Computed values

Calculations on Ga₄Ca₂Sr [Immm, No. 71] with SevenNet-0 (machine-learned potential) yield a K0 of 36 GPa.

Calculations on Sn₂Ca₃GeF₁₈ [R32, No. 155] with DFT-r2SCAN yield an electron band mass of 0.75 m₀.

Calculations on Sc₄InN₅ [I4/m, No. 87] (+0.75% equibiaxial strain in (001)) with optB88-vdW yield an electron band mass of 0.56 m₀.

With rVV10, we obtain for C6Cl2Sb2S4 [P21/c] a cell volume per atom of 22.7 Å³ per atom.

Calculations on GaInB₅Sb₇ [R3m, No. 160] with PET-OMat-S (machine-learned potential) yield a cell volume per atom of 21.9 Å³ per atom.

Calculations on Sc₄P₃S [Cmmm, No. 65] ((100) biaxial strain, ε∥ = +1.6%, ε⊥ = 0) with r2SCAN+D3(BJ)-ATM yield a mean density of states in a window of roughly ±0.2 eV centred on EF of 0.218 states/eV per atom, a strain energy Es of 7.368 meV/atom and an average of the two in-plane principal stresses (tension taken as positive) of 3.893 GPa.

With MACE-MPA-0 (machine-learned potential), we obtain for titanium [Pm-3n, No. 223] a cell volume per atom of 17.3 Å³ per atom. In experiments on Ti (P63/mmc), the volume is 17.66 Å³/atom (diffraction).

With DFT-r2SCAN, we obtain for AlPtMn₆ [Pm-3, No. 200] a mean density of states in a window of roughly ±0.2 eV centred on EF of 0.570 states/eV per atom, a spin polarisation near the Fermi level of -36.51 %, a G_Hill of 59.17 GPa, a Young's modulus E in the Hill approximation of 148.2 GPa, an elastic stiffness coefficient c11 of 212.0 GPa and an elastic stiffness coefficient c12 of 43.84 GPa.